DFT results

According to GGA-PBE, intermetallic CrFeAl12 (Amm2) has a net magnetic moment of 0.00 μB per atom. At the GGA-PBEsol level, bcc elemental iron shows a density of states within about 0.2 eV of the Fermi level of 0.964 states/eV per atom, a mean Fermi velocity of 3.973 10⁵ m/s, a spin polarisation near the Fermi level of 46.92 % and a largest spin moment on one atom of 2.225 μB. In experiments on Fe (Im-3m), the ordered moment is 2.2 μB (bcc, for Fe, 0 K, neutron diffraction). At the MACE-MPA-0 (machine-learned potential) level, SnSiO4 (P21) (+1.6% biaxial strain in the (100) plane, other dimensions held) shows an energy relative to the unstrained cell of 1.793 meV/atom and a mean in-plane stress, positive in tension of 0.970 GPa. At the GGA-PBE level, SiSn (R3m) (-2.25% uniaxial strain along [11-20]) shows a calculated band gap of 0.00 eV. At the GGA-PBE level, a sheet of ZnSiS3 shows a density of states at the Fermi level of 0.228 states/eV per atom. At the GGA-PBE level, Sn3Si2GeO12 (P2) (at 2.5 GPa) shows a mean electron effective mass of 0.40 electron masses. According to GGA-PBE, Fe3Mn4Pt (I4/mmm) (remark: doubtful: a missing or small moment may come from starting with too little spin, or none) has a density of states within about 0.2 eV of the Fermi level of 1.478 states/eV per atom. According to HSE06@PBE, Al2SeS (P-6m2) has a calculated band gap of 2.02 eV. At the HSE06@PBE level, the barium strontium hafnium oxide BaSrHf2O6 (P4/mmm) (+2% biaxial strain in the (001) plane, other dimensions held) shows a calculated band gap of 5.22 eV. At the PBEsol+D3(BJ) level, Ge3Si3N8 (C2) shows a mean electron effective mass of 0.39 electron masses. At the EAM (force field) level, 2H-gold (-0.5% biaxial strain in the (11-20) plane) shows an energy relative to the unstrained cell of 0.387 meV/atom and a mean in-plane stress, positive in tension of -0.688 GPa. At the GFN1-xTB (tight binding) level, the tungsten molybdenum selenide WMoSe4 (P-6m2) (+1.5% biaxial strain in the (0001) plane) shows a calculated band gap of 0.85 eV. In experiments on Mo0.5W0.5Se2 (monolayer, P63/mmc), the optical gap is 1.65 eV (monolayer, 12 K, photoluminescence). At the GW (G0W0 from PBE) level, InAlO3 (P63/mmc) (+1% biaxial strain in the (0001) plane, other dimensions held) shows a calculated smallest direct gap of 4.207 eV. According to optB88-vdW, SnWSe4 (P2/m) (at 2 GPa) has a volume of 24.0 Å³ per atom. At the MACE-MPA-0 (machine-learned potential) level, the cadmium zinc indium oxide CdZnIn4O8 (F-43m) shows a bulk modulus of 130 GPa. At the GGA-PBE level, the lanthanum yttrium aluminum oxide LaYAl2O6 (R32) (+1% uniaxial strain along [0001]) shows a lattice constant a of 5.361 Å, a lattice constant c of 13.15 Å, a density of 5.750 g/cm³, a mean distance to the nearest neighbour of 2.008 Å, a shortest distance from Al to its first shell of neighbours of 1.913 Å and a longest distance from Al to its first shell of neighbours of 1.939 Å. At the GGA-PBE level, intermetallic HfGa (P-6m2) (remark: without LO-TO splitting) shows a highest zone-center phonon frequency of 213 cm⁻¹. According to rigid-ion Morse (force field), titanium orthosilicate (Cmmm) (+0.5% biaxial strain in the (001) plane) (remark: without LO-TO splitting) has a highest zone-center phonon frequency of 945 cm⁻¹. According to GGA-PBEsol, cubic perovskite rubidium tribromoplumbate has a hole mass (harmonic mean over directions) of 0.128 m_e. According to GGA-PBE, ZrHf2SiO8 (P2) has a calculated band gap of 3.64 eV. According to PET-OMAD-S (machine-learned potential), TlAg3Se2 (C2/m) (-2.4% biaxial strain in the (001) plane, other dimensions held) has an energy relative to the unstrained cell of 8.676 meV/atom and a mean in-plane stress, positive in tension of -2.731 GPa. According to GGA-PBEsol, NbP (I41md) (+1% biaxial strain in the (100) plane) has a lowest optical phonon at the zone centre (negative if imaginary) of 181.4 cm⁻¹. At the GGA-PBE level, Sn6Pb5Si (P1) shows a formation energy of 0.18 eV per atom. At the PBEsol0 level, GeSiO4 (P2) shows a calculated band gap of 6.77 eV. At the DFT-LDA level, the silver zinc indium selenide AgZn2InSe4 (Pm) (-2.4% biaxial strain in the (001) plane) shows an energy relative to the unstrained cell of 8.425 meV/atom and a mean in-plane stress, positive in tension of -2.250 GPa. At the HSE06@PBE level, β-trisilicon tetranitride (P63/m) (-2.4% uniaxial strain along [1-100]) shows a calculated band gap of 5.65 eV. When unstrained Si3N4 (amorphous) is measured, the band gap is 5.0 eV (stoichiometric). At the vdW-DF-C09 level, metallic silver shows a calculated band gap of 0.00 eV. Experiment gives Ag (Fm-3m) a band gap of 0 eV (a metal, no gap). At the PBE+D2 level, moissanite-6H (carborundum) (remark: doubtful: it includes the strain energy of another functional's geometry) shows an energy relative to the P63/mmc structure of -620.8 meV/atom. At the HSE06@PBE level, the magnesium cadmium zinc oxide MgCdZn2O4 (P3m1) (-2% uniaxial strain along [11-20]) shows a calculated smallest direct gap of 1.896 eV. According to TPSS, Pt2SiGe (Pmc21) (-0.75% uniaxial strain along [100]) has a density of states within about 0.2 eV of the Fermi level of 0.243 states/eV per atom. According to r²SCAN, MgZn2O3 (Cm) (remark: doubtful: it includes the strain energy of another functional's geometry) has an energy relative to the Imm2 order of 0.339 meV/atom. At the GGA-PBE level, the lithium niobium bismuth oxide Li2NbBiO6 (R3) shows a formation energy of -1.86 eV per atom.